Task: estimate the GFN1-xTB (tight binding) result for orthorhombic ordered Mo0.75W0.25S2 (Imm2, #44) (remark: doubtful: it relaxed to a cell whose proportions differ from the given one's by over 8%).
Answer: hole conductivity effective mass (directional harmonic mean) 0.942 m_0, arithmetic mean of the Voigt and Reuss shear moduli 27.93 GPa, E_Hill 71.81 GPa and isotropic Poisson ratio (VRH) 0.286

Task: estimate the DFT-PBEsol result for Ni2SSe (R-3m).
Answer: ΔE_f -0.27 eV per atom

Task: estimate the DFT-PBE result for Ta3VSe10 (Pmm2).
Answer: density 6.317 g/cm³, avg. NN distance r_NN 2.461 Å, unit-cell parameter a 4.854 Å, cell length b 9.395 Å, c-axis lattice parameter 7.975 Å and average distance from the Se site to its first coordination shell 2.527 Å

Experiment gives Na2SiO3 (Cmc21) a density of 2.61 g/cm³ (298 K) and a = 10.43, b = 6.02, c = 4.81 Å (diffraction, on the paper's own axes).
Q: What does DFT-PBEsol give for Na2SiO3 (Cmc21)?
A: The density is 2.616 g/cm³, the avg. NN distance r_NN is 1.851 Å, the unit-cell parameter a is 10.55 Å, the cell length b is 6.097 Å, the c-axis lattice parameter is 4.819 Å and the ⟨d⟩ from the Na site to its 4 NNs is 2.340 Å.

Measurements on unstrained SiC (3C, F-43m) find a smallest direct gap of 6.0 eV (298 K).
Q: What does DFT-PBE give for 6H-carborundum (P63mc, #186) (+0.8% biaxial strain in the (0001) plane)?
A: The calculated lowest direct band-gap energy E_dir is 3.125 eV.

Task: estimate the RPBE result for orthorhombic InGa2Sb2As (Imm2, #44).
Answer: calculated energy gap 0.00 eV

Task: estimate the DFT (r2SCAN) result for TaMo2CrN4 (P3m1) (at 6 GPa) (remark: doubtful).
Answer: volume per atom 9.6 Å³/atom

Q: What does DFT-PBE give for W4Mo3N7 (P-6m2) (P-6m2 order with 21% unlike pairs)?
A: The D(E) averaged from about 0.4 eV below to about 0.4 eV above E_F is 0.559 states/eV per atom.

Task: estimate the revPBE result for tetragonal chromium iron boride CrFeB2 (I41md, #109) (+2% uniaxial strain along [110]).
Answer: D(E) averaged from about 0.2 eV below to about 0.2 eV above E_F 0.546 states/eV per atom, spin polarization around the Fermi energy -15.34 % and largest atomic spin magnetic moment 1.642 μ_B

Experiment gives MgTe (zincblende, F-43m) a band gap of 3.4 eV (direct, low temperature).
Q: What does DFT-PBE give for NiAs-type MgTe (P63/mmc)?
A: The calculated energy gap is 0.81 eV.

Q: What does PBE0 give for monoclinic GeWO5 (Pm, #6)?
A: The calculated energy gap is 3.06 eV.

In the lab, TaHfC2 (alloy, Fm-3m) shows a Young's modulus of 549 GPa (95.7% dense).
Task: estimate the DFT-PBEsol result for tetragonal tantalum hafnium carbide TaHfC2 (P4/mmm, #123).
Answer: D(E) averaged from about 0.2 eV below to about 0.2 eV above E_F 0.268 states/eV per atom, ⟨v_F⟩ 8.021 10⁵ m/s, arithmetic mean of the Voigt and Reuss shear moduli 217.3 GPa, E_Hill 525.4 GPa, c11 575.5 GPa and c12 204.6 GPa

Q: What does DFT-PBEsol give for RuPtMn2 (F-43m) (remark: not the ground state; doubtful)?
A: The D(E) averaged from about 0.2 eV below to about 0.2 eV above E_F is 1.421 states/eV per atom, the ⟨v_F⟩ is 2.398 10⁵ m/s, the spin polarization around the Fermi energy is 12.44 % and the largest atomic spin magnetic moment is 2.698 μ_B.

Task: estimate the HSE06@PBE result for In5AlP6 (Pm) (+1% biaxial strain in the (001) plane).
Answer: calculated energy gap 1.35 eV

Q: What does MACE-MPA-0 (machine-learned potential) give for tetragonal Y8O8STe3 (P4/mmm, #123)?
A: The lowest zone-centre optic mode frequency (negative when imaginary) is -47.90 1/cm.

Q: What does PBE+U give for trigonal lithium strontium nickel fluoride LiSrNiF6 (P-31c, #163)?
A: The net magnetization is 0.33 μB/atom.